Calculated properties

r2SCANh run on NaO21SV5Zn5 (space group P1) finished: formation energy = -2.15 eV per atom
r2SCAN run on moly disilicide (space group Fddd) finished: formation energy = -0.38 eV per atom; vs experiment: MoSi2 (I4/mmm): formation enthalpy = -132 kJ/mol (298 K, Knudsen effusion)